First-principles data

formula  symmetry  case  method  result  experiment
Rh₃Ru₃Cs₂As₅(001) surface  No. 44  alternate slab termination  r2SCAN+rVV10  surface energy σ 0.7 J m⁻²  -
CuAcGe(101̄3) surface  No. 194  -  DFT (r2SCAN)  surface energy σ 1.1 J m⁻²  -
antiperovskite Li₃OI  -  -  r2SCAN+rVV10  net magnetization 0.0 μB/atom  -
Cs₃H₂F₄I  No. 38  -  perturbation theory for the dielectric response (r2SCAN)  clamped-ion dielectric constant ε∞ for polaron modeling 2.50  -
lithium-doped ZnTe with a dopant concentration of 10^15.8 cm⁻³, grown at 700 °C and anion share 0.3  -  -  VASP (PBEsol)  log10 of the hole concentration in cm⁻³ 17.65; common logarithm of the solubility per cubic centimeter 20.42; supersaturation (μ − μ_sat) -1.04 eV  -
PdPb2  Fm-3m  (311) surface  r2SCAN+rVV10  E_vac − EF 4.2 eV  -
ZnBa₂F₆  No. 139  -  a hybrid's calculation of manganese's light (HSE06 ΔSCF on r2SCAN+U's structure, scaled to measurement)  Mn²⁺ emission energy 1.98 eV  -
Th₅K₂Si₁₂(001) surface  No. 71  -  DFT-PBE  surface energy σ 0.1 J m⁻²  -
Ir₂ReLi(0001) surface  No. 187  alternate slab termination  DFT-PBE  surface energy σ 1.3 J m⁻²  -
Zn₂NF  No. 33  -  DFT (r2SCAN)  formation energy per atom -1.0 eV atom⁻¹  -
double perovskite TiMgNd₂O₆(010) surface  -  -  DFT (r2SCAN)  surface energy σ 1.4 J m⁻²  -
GaMg₂B₃  No. 156  NSP calculation  DFT (r2SCAN)  theoretical density 3.56 g/cm^3; crystal binding energy relative to isolated atoms 4.25 eV atom⁻¹; N(EF) 0.185 per eV per atom  -
BiRhF8  P-1  -  hybrid DFT (HSE06)  calculated VBM–CBM gap 2.2 eV  -
[Ni(NbOF₅)(pyrazine)2]_n (ε = +0.5%)  -  -  r2SCAN-D4  energy released on binding CO₂ 59.4 kJ/mol; energy released on binding C₂H₂ 55.4 kJ/mol; Xe binding energy 28.4 kJ/mol  -
HfK₂I₆  No. 147  -  hybrid DFT (HSE06)  calculated VBM–CBM gap 3.2 eV  -
H₃C-Si-O-Si(O)-CH₃ dimer structure  -  -  DFT-PBE  energy cost of strain and steric crowding 0.92 eV per dimer; ionisation potential 4.01 eV  -
Pt₂PdRb₂S₄  No. 69  -  r2SCAN+rVV10  theoretical density 6.01 g/cm^3; decomposition energy ΔEd (compound minus competing phases) 5 meV/atom; crystal binding energy relative to isolated atoms 4.25 eV atom⁻¹  -
Al₆LaSr  No. 187  -  DFT (r2SCAN)  net magnetization 0.0 μB/atom  -
Ba2AlNbO6  Fm-3m  -  DD-r2SCANH with spin-orbit coupling  calculated VBM–CBM gap 5.3 eV  -
NbZr₁₁Cs₂Te₈  No. 99  -  DFT (r2SCAN)  theoretical density 5.88 g/cm^3; decomposition energy ΔEd (compound minus competing phases) 25 meV/atom; crystal binding energy relative to isolated atoms 4.87 eV atom⁻¹; N(EF) 0.43 per eV per atom  -
SnZnF₆  No. 148  -  DFT (r2SCAN)  atomic volume 13 Å³/atom  volume = 13.55 Å³/atom (diffraction)
InMgCsF₆  No. 74  -  DFT (r2SCAN)  net magnetization 0.0 μB/atom  -
GaAs, doped with 10^17.4 cm⁻³ Be, grown at 600 °C with anion share 0.5  -  -  HSE (33% exact exchange) defect and phase energies with PBEsol corrections in mass action  supersaturation (μ − μ_sat) -0.752 eV  -
Cu₇Pd  No. 225  -  DFT-PBE  formation energy per atom 0.0 eV atom⁻¹  -